r²SCAN predicts that Cu3GaN (Pm-3m) has a volume of 12.2 Å³ per atom.
MACE-MPA-0 (machine-learned potential) predicts that cubic Sr<sub>2</sub>ZnMoO<sub>6</sub> (+2.25% biaxial strain parallel to (110)) has a volume of 13.3 Å³ per atom. When unstrained Sr2ZnMoO6 (I4/m) is measured, the volume is 12.46 Å³/atom (diffraction).
PET-OMAD-S (machine-learned potential) predicts that InBiGaAlSb<sub>4</sub> (C2) has a volume of 33.5 Å³ per atom.
DFT-LDA predicts that ZnTe (P63mc) (-2% biaxial strain in the (0001) plane) has a volume of 27.2 Å³ per atom. Experimentally, unstrained ZnTe (F-43m) has a volume of 28.22 Å³/atom (diffraction).
SevenNet-l3i5 (machine-learned potential) predicts that ZrTiO<sub>2</sub> (P-6) has a volume of 11.5 Å³ per atom.
GGA-PBE predicts that marcasite-type RuAs<sub>2</sub> (Pnnm) (+0.75% axial strain in the [010] direction) has a volume of 17.4 Å³ per atom. In experiments on unstrained RuAs2 (Pnnm), the volume is 16.61 Å³/atom (diffraction).
MACE-MPA-0 (machine-learned potential) gives FeNiPBr (P3m1) a volume of 15.7 Å³ per atom.
GGA-PBEsol gives Co<sub>3</sub>Pd<sub>2</sub>Ge<sub>2</sub>Si<sub>3</sub> (Cmmm) a volume of 13.2 Å³ per atom.
MACE-MPA-0 (machine-learned potential) predicts that PtBi (Pm-3m) has a volume of 21.8 Å³ per atom. As measured, PtBi (P63/mmc) has a volume of 22.13 Å³/atom (diffraction).
rigid-ion Morse (force field) gives rutile GeO<sub>2</sub> (P4<sub>2</sub>/mnm) (-1.5% axial strain in the [001] direction) a volume of 9.3 Å³ per atom. As measured, unstrained GeO2 (P42/mnm) has a volume of 9.26 Å³/atom (diffraction).
GGA-PBE predicts that B2 CoAl has a volume of 11.6 Å³ per atom.
GGA-PBE gives BeO (Fm-3m) a volume of 6.0 Å³ per atom. Experiment gives BeO (P63mc) a volume of 6.90 Å³/atom (diffraction).
GGA-PBEsol predicts that Cs2SbCl6 (I41/amd) (-1.5% biaxial strain in the (100) plane) has a volume of 30.1 Å³ per atom.
GGA-PBE predicts that TiTaO<sub>4</sub> (Cmmm) has a volume of 11.5 Å³ per atom.
PET-OMAD-S (machine-learned potential) predicts that K<sub>2</sub>LiGaH<sub>6</sub> (Fm-3m) (at a pressure of 3 GPa) has a volume of 10.5 Å³ per atom.
PET-OMAD-S (machine-learned potential) predicts that Al2NP (P3m1) (-2% biaxial strain in the (11-20) plane) has a volume of 14.6 Å³ per atom.
PET-MAD-S 1.6 (machine-learned potential) predicts that Y2Mg3Zn5 (Amm2) has a volume of 20.4 Å³ per atom.
GGA-PBE predicts that ZnFeCo<sub>4</sub>S<sub>8</sub> (F-43m) has a volume of 15.6 Å³ per atom.
GGA-PBEsol gives TiTaCo8Cu2 (R3m) (-1% uniaxial strain along [0001]) a volume of 11.4 Å³ per atom.
GGA-PBE gives GeSi<sub>2</sub>O<sub>6</sub> (C222) (+2% axial strain in the [100] direction) a volume of 15.2 Å³ per atom.
MACE-MPA-0 (machine-learned potential) gives PtPdSi<sub>2</sub> (Cc) (+1% biaxial strain parallel to (010)) a volume of 15.1 Å³ per atom.
PET-MAD-S 1.6 (machine-learned potential) predicts that ZrTaGe2 (Pmm2) (at 10 GPa) has a volume of 16.9 Å³ per atom.
GGA-PBEsol predicts that InGaScAlO6 (R3) has a volume of 10.6 Å³ per atom.
MACE-MPA-0+D3(BJ) (machine-learned potential) gives perovskite Ti<sub>3</sub>AlN (+1.5% axial strain in the [110] direction) a volume of 13.7 Å³ per atom.